DFT results

Co2ZrSi2 (I4/mmm, No. 139)
functional: PET-OMAD-S (machine-learned potential)
volume per atom: 13.1 Å³ per atom

MgCdZn2O4 (Amm2)
functional: MACE-MPA-0 (machine-learned potential)
volume per atom: 14.1 Å³ per atom

FeGa2Te4 (P-42m, No. 111), at 1.5 GPa
functional: GGA-PBE
volume per atom: 29.9 Å³ per atom

ordered Si0.5Ge0.5 (Cm, No. 8), uniaxial strain ∥ [100]: +1.5%
functional: Tersoff (force field)
volume per atom: 21.5 Å³ per atom

BaSrZr2O6 (P4/mmm, No. 123)
functional: GGA-PBEsol
volume per atom: 14.4 Å³ per atom

Ni4AgCuSn2 (R3m)
functional: PET-OMat-S (machine-learned potential)
volume per atom: 14.2 Å³ per atom

ZnAuAlO4 (R3m, No. 160)
functional: MACE-MPA-0 (machine-learned potential)
volume per atom: 11.8 Å³ per atom

rock-salt rubidium chloride
functional: LDA
volume per atom: 32.9 Å³ per atom
measured: volume = 35.63 Å³/atom (diffraction)

Sb (Pm-3m)
functional: LDA
volume per atom: 28.4 Å³ per atom
measured: volume = 31.55 Å³/atom (diffraction)

SrZrO3 (strontium zirconate) (R3m, No. 160)
functional: PET-OMAD-S (machine-learned potential)
volume per atom: 14.1 Å³ per atom
measured: SrZrO3 (Pnma): volume = 13.79 Å³/atom (diffraction)

TaMo (Cmmm, No. 65)
functional: r²SCAN
volume per atom: 16.7 Å³ per atom

InPb2NbO6 (P4/mmm, No. 123)
functional: r²SCAN
volume per atom: 13.9 Å³ per atom

hexagonal diamond silicon (P6_3/mmc, No. 194), uniaxial strain ∥ [1-100]: +1.2%
functional: SCC-DFTB (tight binding)
volume per atom: 20.5 Å³ per atom
measured: unstrained Si (Fd-3m): volume = 20.02 Å³/atom (298 K, diffraction)

Zn3S2Te (I-4m2, No. 119)
functional: GGA-PBEsol
volume per atom: 21.9 Å³ per atom

GeBiSbS4 (I-4m2, No. 119)
functional: LDA
volume per atom: 22.8 Å³ per atom

Al4P2AsSb (Cm), +1.5% uniaxial strain along [010]
functional: GFN1-xTB (tight binding)
volume per atom: 22.3 Å³ per atom

Pt2Ni2GeSi3 (Pm, No. 6)
functional: GGA-PBEsol
volume per atom: 13.8 Å³ per atom

ordered Zr0.5Ti0.5O2 (P2_1/m, No. 11)
functional: PET-OMat-S (machine-learned potential)
volume per atom: 12.0 Å³ per atom

AlIn3Sb2As2 (Pm, No. 6)
functional: GGA-PBEsol
volume per atom: 29.9 Å³ per atom

InGaSb2 (P3m1)
functional: GGA-PBEsol
volume per atom: 31.6 Å³ per atom

ordered InSb0.25As0.75 (P3m1, No. 156), (0001) in-plane biaxial strain of +1.6%
functional: GGA-PBEsol
volume per atom: 30.5 Å³ per atom

anti-K2NiF4-type Ca4As2O
functional: LDA
volume per atom: 21.4 Å³ per atom

LiH2N (I-4)
functional: PBE+D3(BJ)
volume per atom: 7.4 Å³ per atom
measured: volume = 8.13 Å³/atom (diffraction)

SrCa2F6 (P-3m1, No. 164)
functional: GGA-PBE
volume per atom: 15.0 Å³ per atom

ordered Mg0.5Zn0.5O (P-4m2, No. 115), (001) in-plane biaxial strain of +1.5%
functional: PET-OMat-S (machine-learned potential)
volume per atom: 12.4 Å³ per atom

CSi4 (R3m, No. 160)
functional: PET-OMat-S (machine-learned potential)
volume per atom: 16.1 Å³ per atom

ordered Si3.5Ge1.5C2 (R3m, No. 160), at 1.5 GPa
functional: LDA
volume per atom: 13.5 Å³ per atom

NbN (Fm-3m)
functional: GGA-PBEsol
volume per atom: 10.4 Å³ per atom
measured: volume = 10.52 Å³/atom (diffraction)

orthorhombic nickel germanide (Pnma, No. 62)
functional: PET-OMat-S (machine-learned potential)
volume per atom: 13.6 Å³ per atom
measured: volume = 13.40 Å³/atom (diffraction)

Sr2HfTiO6 (Amm2, No. 38), uniaxial strain ∥ [010]: -3%
functional: GGA-PBEsol
volume per atom: 12.8 Å³ per atom

Ti3ScN (Pm-3m, No. 221), at 1.5 GPa
functional: GGA-PBEsol
volume per atom: 14.7 Å³ per atom

ordered Sc0.5Ga0.5N (P3m1, No. 156), (11-20) in-plane biaxial strain of +1%
functional: PET-OMAD-S (machine-learned potential)
volume per atom: 12.9 Å³ per atom